zinc-blende ZnS, +0.5% (001) biaxial strain by Stillinger-Weber (force field) -> mean atomic volume 19.8 A^3/atom; vs experimental value: unstrained ZnS (F-43m): volume 19.84 Å³/atom (diffraction)
CaTe (Pm-3m) by DFT-LDA -> mean atomic volume 27.8 A^3/atom; vs experimental value: CaTe (Fm-3m): volume 31.93 Å³/atom (diffraction)
LuIn3 (Pm-3m), -3.6% biaxial strain in the (001) plane by DFT (PBEsol) -> mean atomic volume 22.0 A^3/atom; vs experimental value: unstrained LuIn3 (Pm-3m): volume 23.59 Å³/atom (diffraction)
SiGe (P63/mmc) by SCAN -> mean atomic volume 17.7 A^3/atom
RbAlO<sub>2</sub> (#227) by PET-OMAD-S (machine-learned potential) -> mean atomic volume 16.3 A^3/atom; vs experimental value: volume 15.47 Å³/atom (diffraction)
CrPS4 (C2/m) by rev-vdW-DF2 -> mean atomic volume 19.9 A^3/atom; vs experimental value: CrPS4 (C2): volume 20.16 Å³/atom (diffraction)
Mo2CrN3 (Cmc21), +2.4% biaxial strain in the (001) plane by DFT (PBEsol) -> mean atomic volume 9.5 A^3/atom
Ag6AlSb (Pmm2), -1% uniaxial strain along [010] by PET-OMAD-S (machine-learned potential) -> mean atomic volume 17.4 A^3/atom
ZrIn<sub>3</sub> (#221) by DFT (PBEsol) -> mean atomic volume 21.8 A^3/atom
MnPt2Ni9 (P-3m1) by DFT (PBEsol) -> mean atomic volume 11.4 A^3/atom
In<sub>2</sub>TeSe (#160), at 4 GPa by PET-OMat-S+D3(BJ) (machine-learned potential) -> mean atomic volume 28.8 A^3/atom
Ba<sub>2</sub>ZrTiO<sub>6</sub> (#225), initially R3m by SevenNet-0 (machine-learned potential) -> mean atomic volume 14.2 A^3/atom
Ti<sub>2</sub>Si<sub>2</sub>N<sub>4</sub>SO (#8), -0.5% (001) biaxial strain by MACE-MPA-0+D3(BJ) (machine-learned potential) -> mean atomic volume 12.9 A^3/atom
TiMo<sub>2</sub>NiGe<sub>8</sub> (#6), -1% (010) biaxial strain by DFT (PBE) -> mean atomic volume 16.1 A^3/atom
PrHg<sub>2</sub> (#191) by DFT (PBE) (remark: not the ground state) -> mean atomic volume 25.8 A^3/atom
InGa<sub>4</sub>P<sub>3</sub>As<sub>2</sub> (#160) by GFN1-xTB (tight binding) -> mean atomic volume 23.4 A^3/atom